DFT results

[MACE-MPA-0 (machine-learned potential)] Hf3SnO8 in P-4m2: volume = 11.4 Å³ per atom
[TPSS] AgIn2Sn2 in Fmm2, 4 GPa: calculated band gap = 0.00 eV
[DFT-PBEsol] wurtzite ZnTe in P6_3mc: elastic constant C33 = 101.3 GPa, elastic constant C44 = 19.66 GPa, Poisson's ratio (Hill average) = 0.296, longitudinal speed of sound in a polycrystal = 3.786 km/s, transverse speed of sound in a polycrystal = 2.039 km/s, elastic Debye temperature = 223.7 K; vs lab value: ZnTe (F-43m): Poisson's ratio = 0.3 (isotropic average of measured elastic constants), longitudinal speed of sound = 3.8 km/s (298 K), Debye temperature = 225 K (from low-temperature elastic constants, on a single crystal)
[DFT-PBEsol] GeSi2N4 in Pm, -1% biaxial strain parallel to (100) (remark: doubtful): hole mass (harmonic mean over directions) = 1.404 m_e, energy relative to the unstrained cell = 3.214 meV/atom